DFT results

We ran r2SCAN+rVV10 on ZrBe2 (P6/mmm) and found that its V/N is 13.6 Å^3/atom.
When La2MgO4 (I4/mmm) is calculated with r2SCAN, of the electrons alone, at long wavelengths, the refractive index is 2.125 and the n_max − n_min is 0.114.
When SbTe3 (R-3m) (element: Te) is calculated with r2SCAN, the average screening-induced shift of the tellurium 3d5/2 level is 0.20 eV.
We ran r2SCAN on Cu₄BaTe₃ (Cmcm) and found that its crystal density is 6.70 g/cm3, its E_compound − E_competing phases is 81 meV/atom and its cohesive energy (E_coh) is 3.56 eV atom⁻¹.
When PbFCl-type SrBrF is calculated with r2SCAN+rVV10, the formation energy is -3.43 eV atom⁻¹.
We ran phonons alone in r2SCAN, at 300 K on YbIn3 (Pm-3m) and found that its electron MFP at 300 K from r²SCAN is 15.7 nm.
When NbKO₃ (R3) is calculated with r2SCAN, the formation energy is -2.72 eV atom⁻¹. As measured, NbKO3 (orthorhombic perovskite, Amm2) has a formation enthalpy of -1336 kJ/mol (powder, 298 K, oxide melt solution calorimetry with thermochemical cycle).
We ran r2SCAN on Sc₂CaO₄ (Pnma) and found that its electronic part of the relative permittivity at the r²SCAN level is 4.22.
We ran PBE on BeLi₂B (P-3m1) and found that its net magnetization is 0.00 Bohr magnetons per atom.
We ran HSE06 on ordered Cs₀.₂₅Rb₀.₂₅Li₀.₅Cl (P4mm) and found that its theoretical energy gap is 6.47 eV.
When BeCuPtIr (P4/nmm) is calculated with PBEsol, the formation energy is -0.27 eV atom⁻¹.
We ran r2SCAN+rVV10 on ReHgO₄ (R-3) and found that its formation energy is -1.35 eV atom⁻¹.
We ran r2SCAN on LiLa2Sn4 (Amm2) and found that its intraband plasma energy at the r2SCAN level is 3.43 eV, its r2SCAN resistivity of a square wire of width 8 nm at 300 K is 49.9 μΩ·cm, its r2SCAN electron-phonon resistivity at 77 K in the Ziman approximation is 7.94 μΩ·cm, its temperature coefficient of resistivity (TCR) due to electron-phonon scattering at 300 K, calculated with r2SCAN is 0.345 % per K, its Drude momentum relaxation time at T = 300 K calculated with r²SCAN is 10.9 fs and its ratio of the largest to the smallest principal resistivity is 5.90.
We ran r2SCAN+rVV10 on GaInHgSe₂ (Pmn2₁) and found that its net magnetization is 0.00 Bohr magnetons per atom.
We ran PBEsol on Na2HgPb (F-43m) and found that its Allen–Dynes logarithmic average frequency is 5.2 meV and its product λ⟨ω²⟩ of EPC constant and mean square phonon frequency is 19 meV².
When Os₂CaSi₂ (I4/mmm) is calculated with r2SCAN, the net magnetization is 0.00 Bohr magnetons per atom.
We ran r2SCAN on RuNb₃As₈ (Cm) and found that its net magnetization is 0.00 Bohr magnetons per atom.
When CuTiH (P4/mmm) is calculated with PBEsol, the Allen–Dynes logarithmic average frequency is 21.3 meV, the λ_L (clean limit) is 41 nm, the intrinsic coherence length ξ_0 is 2280 nm and the product λ⟨ω²⟩ of EPC constant and mean square phonon frequency is 467 meV².
When SnZr₂C MAX phase is calculated with r2SCAN, the r2SCAN electron-phonon resistivity at 300 K in the lowest-resistivity direction is 14.12 μΩ·cm, the resistivity ratio of the least conductive to the most conductive direction at the r2SCAN level is 2.09, the r2SCAN electron-phonon resistivity at 77 K in the Ziman approximation is 2.56 μΩ·cm, the phonon-limited TCR at 300 K is 0.38 % per K, the Drude momentum relaxation time at T = 300 K calculated with r²SCAN is 11.7 fs and the intraband plasma energy at the r2SCAN level is 4.94 eV.
When InZnPS (R3m) is calculated with HSE06, the V/N is 23.1 Å^3/atom.
We ran a calculation of effective masses (r2SCAN on HSE06's structure, without spin-orbit coupling) on AlAsO₄ (I-4) and found that its mean hole effective mass m_h* is 10.35 mₑ, its m*_DOS,e is 0.56 mₑ, its smallest principal value of the conduction-band effective mass tensor is 0.55 mₑ, its electron effective mass in the heaviest direction is 0.58 mₑ, its energy separation to the next conduction band at the CBM is 3.99 eV and its hole density-of-states effective mass is 14.90 mₑ.
When TaBiS₂ (P-6m2) (wavelength: 633, thickness: 10) is calculated with r2SCAN+rVV10, from the optical spectrum, the intraband plasma frequency is 5.39 eV.
When GeIrSe (P21/c) is calculated with r2SCAN+rVV10, the formation energy is -0.44 eV atom⁻¹.
When Tl4MgTe3 (I4/mcm) is calculated with r2SCAN+rVV10, the theoretical energy gap is 0.00 eV.
When SnTlTe₂ (R-3m) is calculated with r2SCAN+rVV10, the crystal density is 7.46 g/cm3, the cohesive energy (E_coh) is 2.99 eV atom⁻¹ and the DOS(E_F) is 0.562 per eV per atom.
When La5LuIn2 (Pmmm) is calculated with r2SCAN, the E_compound − E_competing phases is 23 meV/atom.
When SnNa₂O₂ (P2₁/c) is calculated with HSE06, the theoretical smallest valence-to-conduction band separation at the same k-point is 2.97 eV.
We ran r2SCAN on NaLaTe2 (P-421m) and found that its net magnetization is 0.00 Bohr magnetons per atom.
When LaTh2 (Immm) is calculated with isotropic Eliashberg theory in PBEsol, the T_c (isotropic Migdal–Eliashberg) is 4.7 K.
When BaMgSnS4 (I-4) is calculated with r2SCAN, the net magnetization is 0.00 Bohr magnetons per atom.
When MgCa₅P₄ (P2₁/m) is calculated with r2SCAN+rVV10, the crystal density is 2.38 g/cm3 and the cohesive energy (E_coh) is 3.99 eV atom⁻¹.
When TiCuS₂ (R3m) is calculated with PBEsol, the formation energy is -1.03 eV atom⁻¹.